With r²SCAN, we obtain for ZrCo6Ge6 (space group P6/mmm) (biaxial ε∥ = -1.5%, (0001) plane) a calculated energy band gap of 0.00 eV.
With GGA-PBEsol, we obtain for an ultrathin sheet of gallium selenide (biaxial strain ε∥ = +4%) a calculated energy band gap of 1.22 eV.
Calculations on SbBN2 (space group P-3m1) with LDA (remark: doubtful: it includes the strain energy of another functional's geometry) yield an E_form of 0.26 eV/atom.
With PBE+D3(BJ), we obtain for MoReS4 (space group Pmma) (-1.5% uniaxial strain parallel to [010]) a cell length a of 12.12 Å, a lattice parameter b of 3.063 Å, a cell length c of 5.462 Å, a theoretical density of 6.723 g/cm^3, a mean nearest-neighbour distance of 2.388 Å and a minimum distance from S to its nearest neighbors of 2.377 Å.
Calculations on TiSiC2 (space group R3m) with optB88-vdW yield a calculated minimum vertical band gap of 1.394 eV.
With GGA-PBE, we obtain for ZnTlGaO4 (space group R3m) (-2% uniaxial strain along [11-20]) a volume of 12.7 Å3/atom.
Calculations on MgPb2TeO6 (space group Fm-3m) (-0.75% biaxial strain in the (001) plane) with PET-OMAD-S (machine-learned potential) yield a frequency of the lowest Γ-point optical mode (negative values denote imaginary frequencies) of -147.3 cm-1.
With AM05, we obtain for CuPt (space group P4/mmm) (remark: doubtful) a N(E) within ~0.2 eV of EF of 0.946 states/eV per atom.
Calculations on Al6N5P (space group P3m1) (biaxial ε∥ = -1%, (0001) plane) with GGA-PBEsol yield a volume of 11.6 Å3/atom.
With HSE06@PBE, we obtain for GaB5N3Sb3 (space group C2) a calculated minimum vertical band gap of 1.351 eV.
Calculations on KAgBr2 (space group P-3m1) with GGA-PBEsol (remark: without LO-TO splitting) yield a highest-frequency Γ mode without LO–TO splitting of 148 cm-1.
With PET-OMat-S (machine-learned potential), we obtain for Hf3Ge3N8 (space group R3) (remark: without LO-TO splitting) a highest-frequency Γ mode without LO–TO splitting of 810 cm-1.
With GGA-PBEsol, we obtain for lithium gallate (space group Imma) a volume of 8.5 Å3/atom. Measurements on LiGaO2 (Pna21) find a volume of 10.75 Å³/atom (diffraction).
With PET-OMat-S (machine-learned potential), we obtain for Pt3NiSi4 (space group Pm) (biaxial ε∥ = +2%, (010) plane) a volume of 14.7 Å3/atom.
Calculations on BiSbTe3 (space group C2/m) with LDA yield a N(E) within ~0.2 eV of EF of 0.055 states/eV per atom.
With HSE06@PBE, we obtain for ordered ZnSe0.5Te0.5 (space group R3m) a calculated energy band gap of 1.36 eV. Experimentally, ZnSe0.5Te0.5 (alloy, F-43m) has a band gap of 2.12 eV.
Calculations on MgNi2Si (space group P63/mmc) with GGA-PBEsol yield a theoretical density of 5.389 g/cm^3, a mean nearest-neighbour distance of 2.382 Å, a cell length a of 3.874 Å, a cell length c of 8.052 Å and an average of the 14 shortest interatomic distances from the Mg site of 2.798 Å.
With GGA-PBE, we obtain for ordered Zr0.25Ti0.75O2 (space group C222) (+1.5% uniaxial strain parallel to [010]) a volume of 12.5 Å3/atom.
Calculations on carobbiite (potassium fluoride) (+1% uniaxial strain parallel to [001]) with PBE+D3(BJ) yield an average electron effective mass of 0.55 m_e.
Calculations on an ultrathin sheet of Nb3Se2S4 with GFN1-xTB (tight binding) yield a N(E) within ~0.2 eV of EF of 1.508 states/eV per atom and an average in-plane Young's modulus of the sheet of 42.79 N/m.
With GGA-PBEsol, we obtain for Ta2O5 (space group Pmm2) a cell length a of 3.827 Å, a lattice parameter b of 7.306 Å, a cell length c of 6.183 Å, a theoretical density of 8.489 g/cm^3, a mean nearest-neighbour distance of 1.930 Å and a minimum distance from Ta to any other atom of 1.915 Å. As measured, Ta2O5 (phase not stated) has a density of 8.02 g/cm³.
Calculations on TiCrC2 (space group P4/mmm) with r2SCAN+rVV10 (remark: doubtful) yield a frequency of the lowest Γ-point optical mode (negative values denote imaginary frequencies) of 221.1 cm-1.
With vdW-DF-C09, we obtain for BN (space group P63/mmc) (-1% biaxial strain in the (0001) plane) an average electron effective mass of 0.54 m_e.
With PET-OMat-S (machine-learned potential), we obtain for TaIrO4 (space group Pmmm) (remark: without LO-TO splitting) a highest-frequency Γ mode without LO–TO splitting of 727 cm-1.
With LDA, we obtain for rock-salt scandium arsenide (biaxial ε∥ = -1%, (001) plane) a frequency of the lowest Γ-point optical mode (negative values denote imaginary frequencies) of 253.9 cm-1.
With GGA-PBEsol, we obtain for hafnia (space group P4_2/nmc) an average electron effective mass of 0.89 m_e.
With rev-vdW-DF2, we obtain for Al3B5N8 (space group Pmm2) a volume of 10.3 Å3/atom.
With rev-vdW-DF2, we obtain for W2Se3Te (space group P3m1) (-1% uniaxial strain along [11-20]) a cell length a of 3.355 Å, a cell length c of 13.37 Å, a theoretical density of 9.383 g/cm^3, a mean nearest-neighbour distance of 2.577 Å, a minimum distance from W to its nearest neighbors of 2.544 Å and a longest W–X distance (X = first-shell neighbor) of 2.722 Å.
With GFN1-xTB (tight binding), we obtain for nevskite (bismuth monoselenide) (space group P-3m1) (biaxial ε∥ = -2.4%, (0001) plane) a volume of 26.3 Å3/atom. Experiment gives unstrained BiSe (Fm-3m) a volume of 26.87 Å³/atom (diffraction).
Calculations on α-titanium (space group P6_3/mmc) (+1.5% uniaxial strain parallel to [1-100]) with revPBE yield a N(E) within ~0.2 eV of EF of 1.120 states/eV per atom, a strain-induced change in total energy of 1.456 meV/atom and an axial stress under uniaxial loading (tensile positive) of 1.694 GPa.
With WC, we obtain for Ni2CuInSb (space group P3m1) a calculated energy band gap of 0.00 eV.
Calculations on FeZnSSe (space group Cm) with MACE-MPA-0 (machine-learned potential) (remark: doubtful) yield a θD^el of 243.1 K.